DFT results

HSE run on SnMg₂SiO₆ [R3] finished: calculated E_g (direct) = 5.162 eV
HSE06@PBE run on GaIn₃Se₂S₂ [P3m1] finished: calculated E_g (direct) = 1.006 eV
B3LYP run on BN [F-43m], +1.5% biaxial strain in the (111) plane finished: calculated E_g (direct) = 10.64 eV; vs expt.: BN (hexagonal (h-BN), P63/mmc): smallest direct gap 6.45 eV (film, doped, 300 K, photocurrent excitation spectroscopy)
GGA-PBE run on α-silicon nitride, -1.5% biaxial strain parallel to (0001) finished: calculated E_g (direct) = 5.002 eV; vs expt.: unstrained Si3N4 (P31c): optical gap 5.6 eV (powder, diffuse reflectance edge)
r²SCAN run on Ta₃SbO₁₀ [Pmm2] finished: calculated E_g (direct) = 2.466 eV
GW (G₀W₀@PBE) run on YNbO4 [P-4m2] finished: calculated E_g (direct) = 3.117 eV; vs expt.: YNbO4 (monoclinic fergusonite, C2/c): band gap 4.55 eV (powder, UV-vis diffuse reflectance)
HSE06@PBE run on tungsten molybdenum selenide (WMoSe₄), nanosheet, in-plane uniaxial ε = +1.5%, ⊥ shortest lattice translation finished: calculated E_g (direct) = 2.058 eV
rSCAN run on Al6PAs5 [Pm], -3% biaxial strain in the (001) plane finished: calculated E_g (direct) = 1.469 eV
PBE+D3(BJ) run on silver nitrite [Imm2] finished: calculated E_g (direct) = 1.776 eV
HSEsol run on SnPtS3Se [Ima2] finished: calculated E_g (direct) = 1.397 eV
revPBE run on strontium calcium zirconium oxide (SrCaZr₂O₆) [Imm2] finished: calculated E_g (direct) = 3.647 eV
WC run on yttrium tantalate [Cmmm], using the ScTaO₄ cell parameters finished: calculated E_g (direct) = 2.902 eV; vs expt.: unstrained YTaO4 (C2/c): band gap 5.0 eV (transmittance)
GW (G₀W₀@PBE) run on B3 aluminum antimonide finished: calculated E_g (direct) = 2.162 eV; vs expt.: smallest direct gap 2.39 eV (zincblende, at zone centre, extrapolated to 0 K)
PBE0@PBE run on hafnium tin oxide (HfSnO₄) [Cmmm], uniaxial [010] strain of -1% finished: calculated E_g (direct) = 4.946 eV
GGA-PBEsol run on titanium tin oxide (TiSnO₄) [Cmmm] finished: calculated E_g (direct) = 1.683 eV
HSE run on InKH₂O₂ [Pm] finished: calculated E_g (direct) = 0.669 eV